According to r2SCAN+D3(BJ), Cd6TeS5 in Cm has a cell volume per atom of 26.2 Å^3/atom.

According to PET-OMAD-S+D3(BJ) (machine-learned potential), ordered In₀.₂₅Ga₀.₅Al₀.₂₅P in P4̄2m (+1% (001) biaxial strain) has a cell volume per atom of 21.0 Å^3/atom.

At the r²SCAN level, CuTiGe in I4/mmm shows a cell volume per atom of 14.5 Å^3/atom.

At the rVV10 level, ordered HgTeSe₀.₅S₁.₅ in Cm shows a cell volume per atom of 26.7 Å^3/atom.

At the r²SCAN level, YHfAl in P4/nmm shows a cell volume per atom of 24.6 Å^3/atom.

According to HSE, WNbRuNi in Pmmm has a cell volume per atom of 14.2 Å^3/atom.

At the SevenNet-l3i5 (machine-learned potential) level, ordered Hf₀.₅Zr₀.₅Mn₂ in F4̄3m shows a cell volume per atom of 14.4 Å^3/atom.

According to OFR2, Zr₂Si (dizirconium silicide) in P6̄2m has a cell volume per atom of 19.5 Å^3/atom. As measured, Zr2Si (I4/mcm) has a volume of 19.39 Å³/atom (diffraction).

According to rVV10, ScSb₃SeTe₅ in R3m has a cell volume per atom of 32.2 Å^3/atom.

At the r²SCAN level, Pb₆S₂Se₃Te in P2/m shows a cell volume per atom of 29.3 Å^3/atom.

According to SevenNet-l3i5 (machine-learned potential), MgCdZn2S4 in R3m has a cell volume per atom of 22.4 Å^3/atom.

At the HISS level, Rb₂NaCaF₆ in Fm3̄m (pressurized to 12 GPa) shows a cell volume per atom of 14.4 Å^3/atom.

At the PET-OMAD-S (machine-learned potential) level, NiB (nickel monoboride) in Pnma shows a cell volume per atom of 7.9 Å^3/atom. Measurements on NiB (Cmcm) find a volume of 8.02 Å³/atom (diffraction).

At the r2SCAN+rVV10 level, La₃Te₂S in C2/m shows a cell volume per atom of 30.7 Å^3/atom.

According to MACE-MPA-0 (machine-learned potential), K₂CaTa₂O₇ in I4/mmm has a cell volume per atom of 14.7 Å^3/atom.

At the HSE level, AgSeO₃ in P2₁/m shows a cell volume per atom of 12.7 Å^3/atom.

According to r²SCAN, antiperovskite Ba3SnO in Pm-3m has a cell volume per atom of 32.7 Å^3/atom. As measured, Ba3SnO (Pm-3m) has a volume of 32.34 Å³/atom (diffraction).

According to r²SCAN, L10 CoPt (+1% [001] uniaxial strain) has a cell volume per atom of 13.4 Å^3/atom. In the lab, unstrained CoPt (P4/mmm) shows a volume of 13.34 Å³/atom (diffraction).

According to BEEF-vdW, KNa2Au3SbP in R3m has a cell volume per atom of 26.3 Å^3/atom.

According to r²SCAN, SrCaPt3Zn in R3m (+1.5% uniaxial strain along [1-100]) has a cell volume per atom of 19.2 Å^3/atom.

According to PET-MAD-S 1.6+D3(BJ) (machine-learned potential), AsF₃ (arsenic(III) fluoride) in Pna2₁ (pressurized to 1.5 GPa) has a cell volume per atom of 14.2 Å^3/atom.

According to r2SCANh, phenacite-type germanium(IV) nitride (pressurized to 15 GPa) has a cell volume per atom of 11.5 Å^3/atom.

According to GGA-PBEsol, NaLiSrBr₄ in Cm (pressurized to 4 GPa) has a cell volume per atom of 25.1 Å^3/atom.

At the GGA-PBEsol level, ordered MgZnSn₀.₅Ge₀.₅O₄ in C2/m shows a cell volume per atom of 10.9 Å^3/atom.

At the r2SCAN+D3(BJ) level, CuGa₃P₂S₂ in P4̄m2 shows a cell volume per atom of 19.4 Å^3/atom.

According to GGA-PBEsol, LiVOsGe in F4̄3m has a cell volume per atom of 12.9 Å^3/atom.

According to MACE-MPA-0 (machine-learned potential), CdZn₂In₂O₆ in R3m (pressurized to 5 GPa) has a cell volume per atom of 13.5 Å^3/atom.

At the HSE level, Ba2Sr2Ti2Te7Se in P1 shows a cell volume per atom of 36.5 Å^3/atom.

According to MACE-MPA-0 (machine-learned potential), CaAl in P6₃/mmc (remark: doubtful: it relaxed to a cell whose proportions differ from the given one's by over 8%) has a cell volume per atom of 30.9 Å^3/atom.

According to HSE, La₂BiO₂ in I4/mmm (-0.8% (001) biaxial strain) has a cell volume per atom of 23.3 Å^3/atom.

According to GGA-PBEsol, CaMgS₂ in R3̄m has a cell volume per atom of 19.8 Å^3/atom.

At the MACE-MPA-0 (machine-learned potential) level, Na₂LiNb₃O₆ in Cm shows a cell volume per atom of 11.1 Å^3/atom.